| formula | space group | system | expt. | functional | remark | result |
|---|---|---|---|---|---|---|
| BaSrTi2O6 | P4mm | - | - | SevenNet-l3i5 (machine-learned potential) | - | average volume per atom 12.9 Å^3/atom |
| Hf<sub>2</sub>CN | R-3m, rhombohedral | -0.5% axial strain in the [100] direction | - | PBE | - | average volume per atom 12.1 Å^3/atom |
| W<sub>7</sub>Co | Im-3m, cubic | - | - | PBE | - | average volume per atom 15.6 Å^3/atom |
| InS | P6<sub>3</sub>/mmc, hexagonal | using the InSe cell parameters | unstrained InS (orthorhombic, Pnnm): electron mass = 0.4 m_e | PBE+D3(BJ) | - | conduction-band effective mass 0.14 m₀ |
| SnC<sub>2</sub>O<sub>6</sub> | C2, monoclinic | - | - | PBEsol | - | average volume per atom 9.9 Å^3/atom |
| W4SSe7 | P3m1 | +1.2% biaxial strain in the (0001) plane | - | PBE+D3(BJ) | - | average volume per atom 19.9 Å^3/atom |
| B<sub>6</sub>N<sub>5</sub>As | Cm, monoclinic | - | - | PBEsol | doubtful: the gap is so narrow that the bands may be inverted | orientationally averaged effective hole mass (harmonic average) 0.281 m₀ |
| ordered W<sub>0.5</sub>Mo<sub>0.5</sub>S<sub>1.75</sub>Se<sub>0.25</sub> | - | two-dimensional crystal, in-plane strain: +1%, biaxial | - | HSE06 | doubtful | E<sub>vac</sub> − E<sub>CBM</sub> 4.01 eV |
| ordered W<sub>0.5</sub>Mo<sub>0.5</sub>Se<sub>2</sub> | - | two-dimensional crystal | - | LAK | - | E<sub>vac</sub> − E<sub>CBM</sub> 3.62 eV |
| LaMn<sub>2</sub>Si<sub>2</sub> | I4/mmm, tetragonal | uniaxially strained by +4.5% along [110], zero transverse strain | unstrained LaMn2Si2 (I4/mmm): ordered moment = 2.74 μB (for Mn, 4.2 K, neutron powder diffraction) | PBE | - | average DOS within approximately ±0.2 eV of the Fermi level 0.651 states/eV per atom; degree of spin polarisation around E<sub>F</sub> -25.48 %; largest on-site spin moment 2.006 μB; energy relative to the unstrained structure 22.62 meV per atom; stress along the uniaxial loading direction (positive for tension) 9.064 GPa |
| CsCl-type HfCo | - | - | volume = 15.84 Å³/atom (diffraction) | PBEsol | not the ground state | average volume per atom 15.0 Å^3/atom |
| Pt4GeSi3 | Pmc21 | -2% uniaxial strain along [010] | - | r2SCAN | - | unit cell dimension a 3.661 Å; lattice constant b 11.79 Å; cell length c 5.688 Å; theoretical density 12.67 g/cm3; average nearest-neighbor distance ⟨d<sub>NN</sub>⟩ 2.425 Å; minimum first-shell coordination distance d<sub>min</sub> of Ge 2.485 Å |